| compound | symmetry | case | method | remark | result | expt. |
|---|---|---|---|---|---|---|
| In3NbO4 | Imm2 | - | MACE-MPA-0 (machine-learned potential) | - | formation enthalpy -1.61 eV per atom | - |
| β-Ge3N4 | P6_3/m, No. 176 | -3% (10-10) biaxial strain | DFT (PBEsol) | without LO-TO splitting | highest-frequency Γ mode without LO–TO splitting 935 cm-1 | unstrained Ge3N4 (Fd-3m): highest zone-centre phonon 854 cm⁻¹ (polycrystal, Raman) |